| Formula | Space group | System | Method | Result | experiment |
|---|---|---|---|---|---|
| orthorhombic HfTiNb2N4 | #25 | - | PET-MAD-S 1.6 (machine-learned potential) | lowest optical-branch frequency at the BZ center (negative for an imaginary mode) 160.2 cm-1 | - |
| ThGeO4 | I41/a | +0.75% biaxial strain in the (001) plane | DFT (PBEsol) | lowest optical-branch frequency at the BZ center (negative for an imaginary mode) 111.7 cm-1; average high-frequency dielectric constant 4.512; n∞ (orientational average) 2.124; double refraction (ne − no) -0.004 | unstrained ThGeO4 (I41/amd): refractive index = 1.954 (at 589 nm, along c, polarizing microscope) |
| 3R-MoS2 | - | [0001]–[11-20] shear strain: +2.25% | SevenNet-l3i5+D3(BJ) (machine-learned potential) | lowest optical-branch frequency at the BZ center (negative for an imaginary mode) 247.9 cm-1 | - |
| tetragonal Mg3SeTe2 | #119 | - | DFT (PBEsol) | lowest optical-branch frequency at the BZ center (negative for an imaginary mode) 45.74 cm-1; average high-frequency dielectric constant 5.406; n∞ (orientational average) 2.325; double refraction (ne − no) 0.009 | - |
| ScSbSeTe2 | - | nanosheet, in-plane εxx = εyy = +4% | SevenNet-0 (machine-learned potential) | lowest optical-branch frequency at the BZ center (negative for an imaginary mode) 32.92 cm-1 | - |
| rhombohedral AlH3 | #167 | under biaxial strain of -2.4% in the (0001) plane | DFT (PBEsol) | lowest optical-branch frequency at the BZ center (negative for an imaginary mode) 280.4 cm-1 | - |
| zinc-blende AlP | - | uniaxial strain ε = -3% along [110] | DFT (PBEsol) | lowest optical-branch frequency at the BZ center (negative for an imaginary mode) 439.3 cm-1; average high-frequency dielectric constant 8.314; n∞ (orientational average) 2.883 | unstrained AlP (zincblende, F-43m): electronic permittivity = 7.6 (300 K), refractive index = 3 (at 500 nm) |
| TaTiSi2 | Cmmm | - | RPBE | lowest optical-branch frequency at the BZ center (negative for an imaginary mode) -38.54 cm-1 | - |